When AlCrRh4Ga2 [P4/mmm] (at 6 GPa) is calculated with HSE06, the DOS within ~0.4 eV of EF is 0.331 states/eV per atom and the maximum site-projected spin moment is 3.305 μ_B.
We ran PBEsol on MgTi2O4 [Cmcm] (remark: doubtful: the average over energy may be far from the value at the Fermi level itself, and can even change the other way) and found that its DOS within ~0.4 eV of EF is 0.398 states/eV per atom.
We ran BEEF-vdW on BaNb3O8 [C2/m] and found that its DOS within ~0.4 eV of EF is 0.457 states/eV per atom.
We ran rev-vdW-DF2 on S4Se4Sn3Ti [Pm] and found that its DOS within ~0.4 eV of EF is 0.261 states/eV per atom.
We ran r2SCAN on SnGePb4 [P-3m1] and found that its DOS within ~0.4 eV of EF is 0.257 states/eV per atom.
When Fe2Ni5Pd5 [Pmm2] (ordered Pmm2 structure with 67% unlike-atom pairs) is calculated with BEEF-vdW, the DOS within ~0.4 eV of EF is 0.975 states/eV per atom, the spin polarization near EF is -64.19 % and the maximum site-projected spin moment is 3.131 μ_B.
We ran v2-sregTM on NbFePd4 [Cmmm] and found that its DOS within ~0.4 eV of EF is 0.644 states/eV per atom and its maximum site-projected spin moment is 2.481 μ_B.
When GeS5Sn3Te3 [P3m1] (lattice fixed to that of ZrSn3S5Te3) is calculated with r2SCAN+D3(BJ), the DOS within ~0.4 eV of EF is 0.282 states/eV per atom.
When Ag4Pt4ScY3 [Cm] is calculated with r2SCAN+SOC, the DOS within ~0.4 eV of EF is 0.448 states/eV per atom.
We ran HSE06 on AuBa6Ni [P-31c] and found that its DOS within ~0.4 eV of EF is 0.762 states/eV per atom.
We ran HISS on Co3V [P6_3/mmc] (-1.5% equibiaxial strain in (0001)) (remark: doubtful: the average over energy may be far from the value at the Fermi level itself, and can even change the other way) and found that its DOS within ~0.4 eV of EF is 0.279 states/eV per atom.
We ran LDA on GaPd [Pnma] and found that its DOS within ~0.4 eV of EF is 0.348 states/eV per atom.
We ran LDA on Ga6AlN2Sb5 [Cm] and found that its DOS within ~0.4 eV of EF is 0.115 states/eV per atom.
When Hf3Ta2WN6 [P3m1] (+1.5% uniaxial strain along [11-20]) is calculated with r2SCAN, the DOS within ~0.4 eV of EF is 0.317 states/eV per atom, the E_strain is 3.288 meV/atom and the uniaxial stress (tension positive) is 6.894 GPa.
When Nb2O6Sc [P2_1] ([100] axis strained uniaxially by +2%) is calculated with PBEsol, the DOS within ~0.4 eV of EF is 0.398 states/eV per atom, the E_strain is 2.079 meV/atom and the uniaxial stress (tension positive) is 3.043 GPa.
We ran r2SCAN on Ir3SnY3 [Cmcm] and found that its DOS within ~0.4 eV of EF is 0.638 states/eV per atom.
When Ag12NiIn3 [P4/mmm] is calculated with LDA, the DOS within ~0.4 eV of EF is 0.377 states/eV per atom.
We ran r2SCAN on Se6Te4Zr5 [P-3m1] (ε_biax = +1% in the (0001) plane, all other strains zero) and found that its DOS within ~0.4 eV of EF is 0.234 states/eV per atom.
We ran SOGGA11 on FeGeSc [I4/mmm] (collinear AFM, moments changing sign from one (001) plane to the next) (remark: doubtful: the cell isn't fully relaxed) and found that its DOS within ~0.4 eV of EF is 0.727 states/eV per atom, its maximum site-projected spin moment is 0.428 μ_B and its relative energy vs. the run started from ferromagnetic order is 4.71 meV per Fe atom. In the lab, FeGeSc (P-62m) shows an ordered moment of 0.53 μB (for Fe, at 4 K, by neutron diffraction, on a single crystal).
When Li2WF6 [P-31m] (P-31m order with 33% unlike pairs) is calculated with r2SCAN (remark: doubtful: the average over energy may be far from the value at the Fermi level itself, and can even change the other way), the DOS within ~0.4 eV of EF is 0.583 states/eV per atom.
When Co6Ir3MoNb2 [Pmmm] (+2.4% equibiaxial strain in (001)) is calculated with PBEsol, the DOS within ~0.4 eV of EF is 0.891 states/eV per atom, the spin polarization near EF is -4.90 %, the maximum site-projected spin moment is 0.280 μ_B, the E_strain is 19.70 meV/atom and the average in-plane stress (tensile positive) is 10.03 GPa.
When MoNb3Ta2W6 [Immm] is calculated with HISS, the DOS within ~0.4 eV of EF is 0.544 states/eV per atom.
When Ag3Ba8Cu3Zn2 [P1] is calculated with r2SCAN, the DOS within ~0.4 eV of EF is 0.761 states/eV per atom.
We ran PBEsol on MoNbS4 [P-3m1] (lattice fixed to that of NbMoSe4) and found that its DOS within ~0.4 eV of EF is 0.398 states/eV per atom.
When Ni7PtSn8 [P-3m1] is calculated with SOGGA, the DOS within ~0.4 eV of EF is 0.468 states/eV per atom.
We ran r2SCAN on Al3In3N3P2Sb [Pmm2] (-0.5% equibiaxial strain in (100)) and found that its DOS within ~0.4 eV of EF is 0.222 states/eV per atom, its E_strain is 0.483 meV/atom and its average in-plane stress (tensile positive) is -0.804 GPa.
We ran rev-vdW-DF2 on Se7Ta2TeTi2 [Pm] (ε_biax = -3% in the (001) plane, all other strains zero) and found that its DOS within ~0.4 eV of EF is 0.472 states/eV per atom, its E_strain is 19.66 meV/atom and its average in-plane stress (tensile positive) is -4.668 GPa.
When Co9B2Ge4 [I-42m] (+4.5% uniaxial strain along [001]) is calculated with r2SCAN, the DOS within ~0.4 eV of EF is 0.614 states/eV per atom, the spin polarization near EF is -35.48 %, the maximum site-projected spin moment is 0.982 μ_B, the E_strain is 14.28 meV/atom and the uniaxial stress (tension positive) is 8.993 GPa.
We ran PBEsol on AuMgPd2 [P4_2/mmc] ([110] axis strained uniaxially by +1.5%) and found that its DOS within ~0.4 eV of EF is 0.307 states/eV per atom, its E_strain is 1.322 meV/atom and its uniaxial stress (tension positive) is 2.119 GPa.
When Ag2MnSb2Se6 [C2/m] is calculated with HSE06, the DOS within ~0.4 eV of EF is 0.271 states/eV per atom, the spin polarization near EF is 14.64 % and the maximum site-projected spin moment is 4.565 μ_B.
When HfMn3Ga8 [P3m1] (at 1.5 GPa) is calculated with r2SCAN, the DOS within ~0.4 eV of EF is 0.389 states/eV per atom, the spin polarization near EF is -9.35 % and the maximum site-projected spin moment is 3.933 μ_B.
We ran r2SCAN on Mg4La4Al3CdIn4 [P-43m] and found that its DOS within ~0.4 eV of EF is 0.475 states/eV per atom.